Calculated properties

crystal, symmetry, functional, lattice constant c [Å], expt.
YGa2, P6/mmm, r²SCAN, 4.138, "a = 4.211, c = 4.112 Å (diffraction)"
Ce3Ga3Ge2O10S3, P-62c, GGA-PBEsol, 7.329, -
B11 TiAu, P4/nmm, GGA-PBE, 6.114, "a = 3.335, c = 6.028 Å"
H-phase Ti2AlC, -, r²SCAN, 13.707, "a = 3.04, c = 13.6 Å (powder, XRD)"